- Ga2AlP2As (I-4m2): DFT-HSE06 calculated minimum direct band gap 2.272 eV
- Co2P2Sr (P3221): PBE0-1/3 calculated minimum direct band gap 1.764 eV
- SnSH2 (Cm), on the lattice of GeSH2: rev-vdW-DF2 calculated minimum direct band gap 2.427 eV
- GaAl4N5 (Imm2), -0.5% uniaxial strain along [100]: DFT-HSE06 calculated minimum direct band gap 4.421 eV
- P2SnZn (P-4m2), +2% isotropic strain within the (001) plane: DFT-r2SCAN calculated minimum direct band gap 0.760 eV; vs measured: P2SnZn (chalcopyrite, I-42d): band gap = 1.45 eV (300 K, direct, undoped)
- AcHgIO6 (P312), +3% isotropic strain within the (0001) plane: DFT-r2SCAN calculated minimum direct band gap 1.906 eV
- Al2GaN4Sc (Cmmm): DFT-HSE06 calculated minimum direct band gap 3.591 eV
- GeSi6Sn (P-42m), +1.2% isotropic strain within the (001) plane: r2SCANh calculated minimum direct band gap 0.816 eV
- rutile GeO2, ε = +2.4% along [110], all other strain components zero: revM11 calculated minimum direct band gap 9.374 eV; vs measured: unstrained GeO2 (rutile, P42/mnm): band gap = 4.68 eV
- H6LiNa2Rh (P-3m1), -0.8% isotropic strain within the (0001) plane: DFT-HSE06 calculated minimum direct band gap 4.197 eV, energy difference ΔE with respect to the unstrained lattice 0.306 meV atom⁻¹, half-trace of the in-plane stress tensor (compression negative) -0.505 GPa
- B2PAs (P-4m2), +1.5% biaxial strain in the (100) plane, other dimensions held: optB86b-vdW calculated minimum direct band gap 1.272 eV
- AsIrTe (Pmn21), -2% isotropic strain within the (100) plane: SCAN+rVV10 calculated minimum direct band gap 1.523 eV
- AlInN4Sc2 (Pm), +1% isotropic strain within the (010) plane: GW (G0W0 from HSE06) calculated minimum direct band gap 3.216 eV
- Ag2AuF6Na3 (C2/m), ε_biax = +1.6% in the (001) plane, all other strains zero: DFT-PBEsol calculated minimum direct band gap 2.040 eV
- BeHgCdS3 (Imm2): r2SCAN50 calculated minimum direct band gap 4.424 eV
- Cu3O6ScY2 (C2/m): DFT-HSE06 calculated minimum direct band gap 3.869 eV
- CsInSe2 (I-4m2): DFT (LDA) calculated minimum direct band gap 1.076 eV
- ILiMgSe (R3m): DFT-HSE06 calculated minimum direct band gap 3.981 eV, hole effective mass mh* harmonically averaged over directions 0.662 m0
- Al2Se4Te (I4/m), +2% isotropic strain within the (001) plane: DD-r2SCANH calculated minimum direct band gap 2.762 eV
- sulvanite Cu3NbS4: vdW-DF calculated minimum direct band gap 2.003 eV
- Ge2BiInTe5 (Cm): DFT-r2SCAN calculated minimum direct band gap 0.603 eV
- GeC (R3m): PBE0 calculated minimum direct band gap 4.989 eV
- HgMoO4 (C2/c), ε = +2.4% along [100], all other strain components zero: DFT-HSE06 calculated minimum direct band gap 3.667 eV
- SSeZr (P3m1), P = 4.5 GPa: HSE06+D3(BJ) calculated minimum direct band gap 1.780 eV
- BaO3Pd (P63mc), +1.2% axial strain in the [11-20] direction: DFT-HSE06 calculated minimum direct band gap 3.537 eV
- O2RbSc (I-42d), P = 3 GPa: DFT-HSE06 calculated minimum direct band gap 5.335 eV
- AlAsO8SbY (I-4m2), with the lattice vectors of YScSbAsO8: r2SCAN+D3(BJ)-ATM+SOC calculated minimum direct band gap 2.169 eV
- Cd2O8Sn3 (C2/m), P = 3 GPa: r2SCAN0 calculated minimum direct band gap 4.320 eV
- La2LuO6Y (P21/c): WC calculated minimum direct band gap 4.220 eV
- BaWSe4 (I41/amd), -1% biaxial strain in the (001) plane: DFT-HSE06 calculated minimum direct band gap 1.666 eV
- HNbS2 (R3m): HSE06+D3(BJ) calculated minimum direct band gap 2.628 eV
- AgGaO2 (I-42d), -2.4% uniaxial strain along [110]: DFT-r2SCAN calculated minimum direct band gap 0.526 eV; vs measured: unstrained AgGaO2 (Pna21): band gap = 2.2 eV (powder)